Calculated properties

ordered CdS0.6Se0.2Te0.2 [R3m, rhombohedral], I_Te center, 1-in-4 replacement / PW91 / calculated widest gap near the Fermi level: 0.534 eV / calculated gap between filled and empty levels: 0.000 eV
LaCrO3 [R-3c, rhombohedral] / HSEsol / calculated widest gap near the Fermi level: 4.280 eV / calculated gap between filled and empty levels: 4.280 eV / largest spin moment on one atom: 2.825 μB [observed: LaCrO3 (orthorhombic perovskite, Pnma): ordered moment 2.5 μB (for Cr, neutron diffraction); LaCrO3 (orthorhombic, Pnma): optical gap 3.4 eV (optical measurement)]
ScAl2N3 [P3m1, trigonal], N_Al^× center (site 2 of 2), 24-atom simulation cell / PBEsol / calculated widest gap near the Fermi level: 0.438 eV / calculated gap between filled and empty levels: 0.438 eV
BiSbTe2 [P3m1, trigonal], In_Sb center (site 3 of 3), 1-in-9 replacement / HSE06@PBE (remark: doubtful: the step to a band edge, which was taken from another method's bands, may not hold here) / calculated widest gap near the Fermi level: 0.352 eV / calculated gap between filled and empty levels: 0.352 eV
Bi2InSbTe6, Pb substituting for Bi (site 2 of 2) in a sheet, 1 in 4 / HSE03 / calculated widest gap near the Fermi level: 0.577 eV / calculated gap between filled and empty levels: 0.000 eV
Ag3Cu5O4 [P2/m, monoclinic], Mg_Ag center (site 2 of 3), 1-in-6 replacement / PW91 / calculated widest gap near the Fermi level: 0.406 eV / calculated gap between filled and empty levels: 0.000 eV
In2SSe2, Pb_In center (next to 1 S and 3 Se) in a sheet, Pb doping level: 25% / r²SCAN / calculated widest gap near the Fermi level: 0.406 eV / calculated gap between filled and empty levels: 0.000 eV
BaSr2Ti3O9 [P-3m1, trigonal] / PBE / calculated widest gap near the Fermi level: 1.819 eV / calculated gap between filled and empty levels: 1.819 eV
Cs3P2Cl9 [P-3m1, trigonal] / HSE06 / calculated widest gap near the Fermi level: 2.926 eV / calculated gap between filled and empty levels: 2.926 eV
Ca2GeO4 [P2_1/c, monoclinic] / PBE+D3(BJ) / calculated widest gap near the Fermi level: 4.120 eV / calculated gap between filled and empty levels: 4.120 eV
ordered Mg0.75Zn0.25O [Pm-3m, cubic], Va_O^× center (next to 6 Mg), 32-atom simulation cell / PBE / calculated widest gap near the Fermi level: 1.366 eV / calculated gap between filled and empty levels: 1.366 eV
2H-WS2 [P63/mmc], under +2.4% of biaxial strain in the (0001) plane / PBE+D3(BJ) / calculated widest gap near the Fermi level: 0.758 eV / calculated gap between filled and empty levels: 0.758 eV [observed: unstrained WS2 (P63/mmc): band gap 1.4 eV (indirect, bulk)]
Ge2SiN4 [Pm, monoclinic] / PBE+rVV10L / calculated widest gap near the Fermi level: 2.655 eV / calculated gap between filled and empty levels: 2.655 eV
tetragonal LaVO4 [I4_1/amd, tetragonal] / r²SCAN / calculated widest gap near the Fermi level: 3.414 eV / calculated gap between filled and empty levels: 3.414 eV [observed: LaVO4 (monoclinic monazite, P21/c): band gap 3.5 eV (powder)]
BaSeS [Cc, monoclinic] / PBE / calculated widest gap near the Fermi level: 1.068 eV / calculated gap between filled and empty levels: 1.068 eV
CdAs2 [I4_122, tetragonal], Se_As center, Se doping level: 6.25% / SCAN / calculated widest gap near the Fermi level: 0.353 eV / calculated gap between filled and empty levels: 0.000 eV [observed: undoped CdAs2 (I4122): band gap 1.0 eV (approximate value, crystalline)]
skutterudite IrSb3, Ru_Ir center, 1-in-8 replacement / HSEsol / calculated widest gap near the Fermi level: 0.343 eV / largest spin moment on one atom: 0.028 μB
GeC3O8 [C2, monoclinic], Al_C center (site 2 of 2), 1-in-6 replacement / r2SCANh / calculated widest gap near the Fermi level: 5.030 eV / calculated gap between filled and empty levels: 0.921 eV / net spin moment of the cell: 1 μB / largest spin moment on one atom: 0.350 μB
Na2CaOF2 [P4/mmm, tetragonal] / HSE06@PBE / calculated widest gap near the Fermi level: 3.769 eV / calculated gap between filled and empty levels: 3.769 eV
ordered CdSe0.5Te0.5 [P-4m2, tetragonal] / optB88-vdW / calculated widest gap near the Fermi level: 0.494 eV / calculated gap between filled and empty levels: 0.494 eV
ordered ZnSe0.5Te0.5 [R3m, rhombohedral], Sb_Se center, 1-in-7 replacement / HSE06 / calculated widest gap near the Fermi level: 1.745 eV / calculated gap between filled and empty levels: 0.000 eV [observed: undoped ZnSe0.5Te0.5 (alloy, F-43m): band gap 2.12 eV]
zinc-blende Si0.5Ge0.5 / r2SCAN+rVV10 / calculated widest gap near the Fermi level: 0.725 eV / calculated gap between filled and empty levels: 0.725 eV [observed: Si0.5Ge0.5 (alloy, amorphous): optical gap 1.43 eV (film, hydrogenated a-Si,Ge:H, about 50 at.% Ge, magnetron sputtered, Tauc plot)]
H12CrN4Cl2I [C2/m, monoclinic], Br_Cl center, 1-in-4 replacement / AM05 / calculated widest gap near the Fermi level: 1.996 eV / calculated gap between filled and empty levels: 1.996 eV
ordered Ba0.5Sr0.5Hf0.5Zr0.5O3 [P4/mmm, tetragonal] / r²SCAN / calculated widest gap near the Fermi level: 3.891 eV / calculated gap between filled and empty levels: 3.891 eV